Computed values

monoclinic HgC$_4$N$_2$H$_4$Br$_2$ (C2/m, No. 12), (100) facet, film 11.9 angstroms in thickness; GGA-PBEsol; computed band-gap energy 1.90 eV
orthorhombic BaPb$_2$SrO$_4$ (Cmmm, No. 65); DFT-LDA; computed band-gap energy 0.22 eV
UPt5 (F-43m); HSE; computed band-gap energy 0.00 eV [expt.: band gap = 0 eV (AuBe5 type, C15b, a metal, no gap)]
monoclinic Co$_3$Ga$_2$Sn$_2$ (C2/m, No. 12); HISS; computed band-gap energy 0.00 eV
monoclinic Pb$_2$Ti$_4$O$_9$ClF (Cm, No. 8); r²SCAN; computed band-gap energy 2.57 eV
Al2SiSe (I-42d), (110) surface, 4.0 Å film; HSE03; computed band-gap energy 1.74 eV
cubic Ti$_3$Cu$_2$O (P4$_1$32, No. 213); vdW-DF-cx; computed band-gap energy 0.00 eV
monoclinic Tl$_3$SeF (P2$_1$/m, No. 11), (010) facet, film 6.3 angstroms in thickness; HSE; computed band-gap energy 1.70 eV
Fe4Co3 (R-3m), (0001) surface, 11.3 Å film; v2-sregTM; computed band-gap energy 0.00 eV
CoZnSn, (100)-oriented film, ~10 Å thick, indexed on the ordered crystal's axes, outermost Co replaced by Cu; HSE; computed band-gap energy 0.00 eV
rhombohedral GeSbTe$_3$ (R$\bar{3}$, No. 148), 2D sheet, 1 layer thick; HSE06+D3; computed band-gap energy 1.21 eV
monoclinic Zr$_2$Ti$_2$C$_3$ (C2/m, No. 12), (001) facet, film 15.8 angstroms in thickness; HSEsol; computed band-gap energy 0.00 eV
tetragonal HfZrAg (P4/mmm, No. 123); HSE; computed band-gap energy 0.00 eV
orthorhombic CuAsSe$_2$ (Pna2$_1$, No. 33), (100) facet, film 7.6 angstroms in thickness; GGA-PBEsol; computed band-gap energy 0.33 eV
trigonal HfWSi$_2$C$_4$ (P3m1, No. 156); HSE; computed band-gap energy 0.00 eV
MgPb2Sn2Se5 (Imm2), (100) surface, 8.3 Å film; HSEsol; computed band-gap energy 1.47 eV
tetragonal MgTi$_2$Pt$_2$ (P4/mbm, No. 127), (100) facet, film 7.5 angstroms in thickness; HSE; computed band-gap energy 0.00 eV
monoclinic NbMo$_2$Se$_6$ (Cm, No. 8); HSE03; computed band-gap energy 0.00 eV
Sn2PtS6 (C2/m), sheet, 2 layers; DFT-LDA; computed band-gap energy 1.37 eV
Ir4Co (I4/m), (110) surface, 12.6 Å film; DFT-LDA; computed band-gap energy 0.00 eV
orthorhombic Sc$_3$CP (Cmcm, No. 63), (110) facet, film 6.6 angstroms in thickness; HSE03; computed band-gap energy 0.00 eV
RbBa2TaO5 (Immm), (100) surface, 6.1 Å film; HSE03; computed band-gap energy 2.87 eV
tetragonal MgSnSb$_2$ (I$\bar{4}$2d, No. 122); HISS; computed band-gap energy 1.28 eV
monoclinic Ga$_4$SiO$_8$ (C2/m, No. 12), (001) facet, film 22.6 angstroms in thickness; r2SCAN+D3(BJ); computed band-gap energy 1.83 eV
hexagonal Sc$_2$MnNi$_3$ (P6$_3$/mmc, No. 194); SCAN+rVV10; computed band-gap energy 0.00 eV
ilmenite-type CaSnO$_3$; HSE; computed band-gap energy 4.85 eV [expt.: band gap = 4.4 eV (powder, optical absorption)]
orthorhombic ScTi$_2$N$_3$ (Immm, No. 71), (010) facet, film 8.6 angstroms in thickness; GGA-PBEsol; computed band-gap energy 0.00 eV
LaIr$_4$Ge$_6$, (001)-oriented film, ~9 Å thick, indexed on the ordered crystal's axes, outermost Ge replaced by Sn; GGA-PBEsol; computed band-gap energy 0.00 eV
SrPtIn, (001)-oriented film, ~14 Å thick, indexed on the ordered crystal's axes, outermost Pt replaced by Cu; HISS; computed band-gap energy 0.00 eV
RuIr4 (I4/m), (100) surface, 9.0 Å film; HSE; computed band-gap energy 0.00 eV
Hf2TiMoSi2 (P21/m), (010) surface, 10.5 Å film; HSE; computed band-gap energy 0.00 eV
monoclinic CsRb$_2$LaF$_6$ (C2/m, No. 12); HSEsol; computed band-gap energy 7.50 eV